monoclinic TiPdNi2Si4 (space group Pm), (001)-plane biaxial strain: -3% by DFT-PBE => computed Eg 0.00 eV
Au3Sn3Si (space group Cm) by PET-OMat-S (machine-learned potential) => GH 12.75 GPa, isotropic Young's modulus in the Voigt–Reuss–Hill (VRH) scheme 35.86 GPa, polycrystalline Poisson's ratio ν (Hill average) 0.406, longitudinal acoustic velocity (polycrystalline average) 2.861 km s⁻¹, polycrystalline transverse sound velocity 1.137 km s⁻¹, Debye temperature (elastic) 134.0 K
thortveitite (Sc2Si2O7) (space group C2/m), (001)-plane biaxial strain: +2% by PET-MAD-S 1.6 (machine-learned potential) => V/N 11.7 Å³/atom [experiment: unstrained Sc2Si2O7 (C2/m): volume 11.47 Å³/atom (diffraction)]
orthorhombic GeTi2O6 (space group C222) by DFT-PBE => V/N 19.4 Å³/atom